| compound | space group | system | method | remark | result | expt. |
|---|---|---|---|---|---|---|
| half-Heusler LuNiSb | F-43m | - | PET-OMat-S (machine-learned potential) | - | average κ_L at room temperature 10.89 W m⁻¹ K⁻¹; isotopically pure lattice thermal conductivity κ_pure at room temperature, averaged over x, y and z 11.09 W m⁻¹ K⁻¹ | thermal conductivity = 5.9 W/(m K) (polycrystal, 300 K, less the electrons' part, laser flash) |
| HfZrS₄ | P3̄m1, #164 | 2/2 superlattice | r2SCAN+D3(BJ) | - | average κ_L at room temperature 9.811 W m⁻¹ K⁻¹; κ_ph(300 K) perpendicular to the c axis 14.13 W m⁻¹ K⁻¹; lattice thermal conductivity parallel to c (300 K) 1.179 W m⁻¹ K⁻¹; isotopically pure lattice thermal conductivity κ_pure at room temperature, averaged over x, y and z 9.964 W m⁻¹ K⁻¹ | - |
| Cd₃ZnS₄ | P4̄3m, #215 | 6 GPa | r2SCAN | - | average κ_L at room temperature 4.541 W m⁻¹ K⁻¹; isotopically pure lattice thermal conductivity κ_pure at room temperature, averaged over x, y and z 4.664 W m⁻¹ K⁻¹ | - |
| Ba2SrTe3 | P-3m1 | - | PET-MAD-S 1.6+D3(BJ) (machine-learned potential) | - | average κ_L at room temperature 5.859 W m⁻¹ K⁻¹; κ_ph(300 K) perpendicular to the c axis 5.790 W m⁻¹ K⁻¹; lattice thermal conductivity parallel to c (300 K) 5.996 W m⁻¹ K⁻¹; isotopically pure lattice thermal conductivity κ_pure at room temperature, averaged over x, y and z 6.001 W m⁻¹ K⁻¹ | - |
| Li2BaS2 | P-3m1 | - | PET-OMat-S+D3(BJ) (machine-learned potential) | - | average κ_L at room temperature 4.056 W m⁻¹ K⁻¹; κ_ph(300 K) perpendicular to the c axis 3.528 W m⁻¹ K⁻¹; lattice thermal conductivity parallel to c (300 K) 5.113 W m⁻¹ K⁻¹; isotopically pure lattice thermal conductivity κ_pure at room temperature, averaged over x, y and z 4.091 W m⁻¹ K⁻¹ | - |
| MgZn₂C₃N₆ | C2/m, #12 | - | r2SCAN | - | average κ_L at room temperature 5.686 W m⁻¹ K⁻¹; isotopically pure lattice thermal conductivity κ_pure at room temperature, averaged over x, y and z 5.713 W m⁻¹ K⁻¹ | - |
| Ga₃AlP₂As₂ | Amm2, #38 | - | PET-OMat-S (machine-learned potential) | - | average κ_L at room temperature 28.34 W m⁻¹ K⁻¹; isotopically pure lattice thermal conductivity κ_pure at room temperature, averaged over x, y and z 28.98 W m⁻¹ K⁻¹ | - |
| In₄GaAs₅ | R3m, #160 | - | PET-MAD-S 1.6 (machine-learned potential) | - | average κ_L at room temperature 15.22 W m⁻¹ K⁻¹; κ_ph(300 K) perpendicular to the c axis 16.22 W m⁻¹ K⁻¹; isotopically pure lattice thermal conductivity κ_pure at room temperature, averaged over x, y and z 15.26 W m⁻¹ K⁻¹ | - |
| mercury(II) telluride | F4̄3m, #216 | biaxially strained by +1% in the (110) plane | r2SCAN | doubtful | average κ_L at room temperature 1.351 W m⁻¹ K⁻¹; isotopically pure lattice thermal conductivity κ_pure at room temperature, averaged over x, y and z 1.353 W m⁻¹ K⁻¹ | unstrained HgTe (F-43m): thermal conductivity = 0.02 W/(cm K) |
| hexagonal zinc monoselenide | - | biaxially strained by -1% in the (112̄0) plane | r2SCAN | - | average κ_L at room temperature 17.00 W m⁻¹ K⁻¹; κ_ph(300 K) perpendicular to the c axis 16.90 W m⁻¹ K⁻¹; lattice thermal conductivity parallel to c (300 K) 17.21 W m⁻¹ K⁻¹; isotopically pure lattice thermal conductivity κ_pure at room temperature, averaged over x, y and z 17.98 W m⁻¹ K⁻¹ | unstrained ZnSe (F-43m): thermal conductivity = 0.19 W/(cm K), or 19 W/(m K) (300 K, lattice part); unstrained ZnSe (cubic, F-43m): thermal conductivity = 18 W/(m K) (single crystal) |
| half-Heusler LiMgP | F-43m | - | PET-OMAD-S (machine-learned potential) | - | average κ_L at room temperature 9.400 W m⁻¹ K⁻¹; isotopically pure lattice thermal conductivity κ_pure at room temperature, averaged over x, y and z 9.696 W m⁻¹ K⁻¹ | - |
| zinc-blende beryllium selenide | - | - | PBEsol | - | average κ_L at room temperature 110.6 W m⁻¹ K⁻¹; isotopically pure lattice thermal conductivity κ_pure at room temperature, averaged over x, y and z 266.8 W m⁻¹ K⁻¹ | - |
| Ga₂AlBP₄ | R3m, #160 | - | PET-MAD-S 1.6 (machine-learned potential) | - | average κ_L at room temperature 24.84 W m⁻¹ K⁻¹; κ_ph(300 K) perpendicular to the c axis 27.75 W m⁻¹ K⁻¹; lattice thermal conductivity parallel to c (300 K) 19.03 W m⁻¹ K⁻¹; isotopically pure lattice thermal conductivity κ_pure at room temperature, averaged over x, y and z 25.58 W m⁻¹ K⁻¹ | - |
| TiSi₃O₈ | C2/m, #12 | - | PET-OMAD-S (machine-learned potential) | - | average κ_L at room temperature 21.45 W m⁻¹ K⁻¹; isotopically pure lattice thermal conductivity κ_pure at room temperature, averaged over x, y and z 21.68 W m⁻¹ K⁻¹ | - |
| aluminum orthoniobate | I4̄m2, #119 | - | r2SCAN | doubtful: two programs disagree under PBEsol | average κ_L at room temperature 15.48 W m⁻¹ K⁻¹; κ_ph(300 K) perpendicular to the c axis 18.08 W m⁻¹ K⁻¹; lattice thermal conductivity parallel to c (300 K) 10.28 W m⁻¹ K⁻¹; isotopically pure lattice thermal conductivity κ_pure at room temperature, averaged over x, y and z 15.49 W m⁻¹ K⁻¹ | AlNbO4 (C2/m): thermal conductivity = 2 W/(m K) (polycrystal, 90.6% dense, 298 K, laser flash with DSC heat capacity) |
| BaCa₄O₅ | C2/m, #12 | - | r2SCAN | doubtful | average κ_L at room temperature 2.917 W m⁻¹ K⁻¹; isotopically pure lattice thermal conductivity κ_pure at room temperature, averaged over x, y and z 2.929 W m⁻¹ K⁻¹ | - |